NaY(CO3)2 [P2] | r2SCAN | computed smallest valence-to-conduction band separation at the same k-point 5.78 eV
hexagonal Ba3Hf3O6(BO3)2 [#189] | HSE06 | computed smallest valence-to-conduction band separation at the same k-point 5.45 eV
rhombohedral ordered MgSe0.5S0.5 [#166] | HSE06 | computed smallest valence-to-conduction band separation at the same k-point 3.75 eV
orthorhombic rubidium silver phosphide Rb2AgP [#63] | HSE06 | computed smallest valence-to-conduction band separation at the same k-point 1.79 eV
monoclinic cadmium vanadium fluoride CdVF4 [#13] | HSE06 | computed smallest valence-to-conduction band separation at the same k-point 1.66 eV
Ag2GaBS4 [I-4] | HSE06 | computed smallest valence-to-conduction band separation at the same k-point 2.94 eV
orthorhombic sodium thallium chloride NaTlCl2 [#63] | HSE06 | computed smallest valence-to-conduction band separation at the same k-point 4.23 eV
LiNiPdF6 [P42nm] | r2SCAN | computed smallest valence-to-conduction band separation at the same k-point 0.61 eV
cubic lead chloride PbCl2 [#225] | r²SCAN+rVV10 | computed smallest valence-to-conduction band separation at the same k-point 4.48 eV [experiment: PbCl2 (orthorhombic, Pnma): band gap = 4.86 eV (5 K, from n=1 and n=2 excitons, assumed hydrogenic, exciton series)]
rhombohedral ordered AgBr0.5Cl0.5 [#166] | HSE06 | computed smallest valence-to-conduction band separation at the same k-point 2.16 eV | mass density 5.88 g/cm^3 | ΔE vs. competing phases 30 meV per atom
trigonal Cd3AsI3 [#156] | HSE06 | computed smallest valence-to-conduction band separation at the same k-point 0.36 eV
orthorhombic strontium lutetium oxide SrLu2O4 [#63] | HSE06 | computed smallest valence-to-conduction band separation at the same k-point 4.82 eV
tetragonal cesium mercury chloride CsHgCl3 [#123] | HSE06 | computed smallest valence-to-conduction band separation at the same k-point 3.86 eV
rhombohedral mercury hafnium chloride HgHfCl6 [#148] | HSE06 | computed smallest valence-to-conduction band separation at the same k-point 3.42 eV
Ga2CrAsTe3 [P3m1] | r²SCAN+rVV10 | computed smallest valence-to-conduction band separation at the same k-point 0.23 eV
orthorhombic CdGeN2 [#33] | r²SCANh | computed smallest valence-to-conduction band separation at the same k-point 2.18 eV | mass density 6.80 g/cm^3 | ΔE vs. competing phases -3 meV per atom
cubic CsK2Sb | HSE06 | computed smallest valence-to-conduction band separation at the same k-point 1.62 eV [experiment: band gap = 1.0 eV (cubic, p-type photocathode)]
orthorhombic SrCuO2 | r²SCAN+rVV10 | computed smallest valence-to-conduction band separation at the same k-point 1.15 eV [experiment: band gap = 1.42 eV (single crystal, 300 K, polarized absorption)]
orthorhombic NbMoS2Br2 [#44] | HSE06 | computed smallest valence-to-conduction band separation at the same k-point 1.32 eV
C3HS5Br [P1] | HSE06 | computed smallest valence-to-conduction band separation at the same k-point 1.91 eV
rhombohedral gallium tin telluride Ga2SnTe3 [#160] | HSE06 | computed smallest valence-to-conduction band separation at the same k-point 1.02 eV
monoclinic silver phosphide AgP2 [#14] | HSE06 | computed smallest valence-to-conduction band separation at the same k-point 1.36 eV
tetragonal potassium palladium bromide K2PdBr5 [#124] | HSE06 | computed smallest valence-to-conduction band separation at the same k-point 0.95 eV
tetragonal CoGeAsO6 [#102], without spin polarization | PBE | computed smallest valence-to-conduction band separation at the same k-point 0.37 eV
Na2LaTiO4 [P2/c] | r2SCAN | computed smallest valence-to-conduction band separation at the same k-point 1.01 eV
orthorhombic PON [#19] | HSE06 | computed smallest valence-to-conduction band separation at the same k-point 6.09 eV
Cd(OH)Br [P63mc] | HSE06 | computed smallest valence-to-conduction band separation at the same k-point 2.89 eV
NiPd3S4 [P42/m] | HSE06 | computed smallest valence-to-conduction band separation at the same k-point 1.37 eV
tetragonal sodium nickel oxide NaNiO2 [#122] | r²SCAN+U | computed smallest valence-to-conduction band separation at the same k-point 2.00 eV
orthorhombic Ag2MnTeO6 [#44] | PBE | computed smallest valence-to-conduction band separation at the same k-point 0.09 eV
tetragonal thallium copper mercury oxide TlCuHg2O4 [#87] | HSE06 | computed smallest valence-to-conduction band separation at the same k-point 2.16 eV
rhombohedral K3Na2Se4I [#166] | HSE06 | computed smallest valence-to-conduction band separation at the same k-point 1.77 eV